Computed values

According to DFT-r2SCAN, trigonal Nb4Si2CN [P-3m1, trigonal] (remark: without LO-TO splitting) has a highest zone-center phonon of 589 cm-1.
At the DFT-PBEsol level, BSb [F-43m] (remark: without LO-TO splitting) shows a highest zone-center phonon of 599 cm-1.
At the PET-OMAD-S (machine-learned potential) level, tetragonal ScAg2 [I4/mmm, tetragonal] (remark: without LO-TO splitting) shows a highest zone-center phonon of 223 cm-1.
At the PET-OMAD-S (machine-learned potential) level, TaIrCo2 [P4/mmm] (remark: without LO-TO splitting) shows a highest zone-center phonon of 240 cm-1.
At the DFT-PBEsol level, O3-NaRhO2 (remark: without LO-TO splitting) shows a highest zone-center phonon of 517 cm-1.
At the DFT-PBEsol level, tetragonal ordered AlP0.75As0.25 [P-4m2, tetragonal] (remark: without LO-TO splitting) shows a highest zone-center phonon of 457 cm-1.
According to DFT-PBEsol, rhombohedral In5Sn [R32, rhombohedral] (remark: without LO-TO splitting) has a highest zone-center phonon of 107 cm-1.
In the lab, unstrained SiC (3-layer polytype, F-43m) shows a highest zone-centre phonon of 795 cm⁻¹ (Raman). At the rev-vdW-DF2 level, hexagonal silicon carbide (SiC) [P-6m2, hexagonal] (under biaxial strain of -1.5% in the (0001) plane, other dimensions fixed) (remark: without LO-TO splitting) shows a highest zone-center phonon of 1057 cm-1.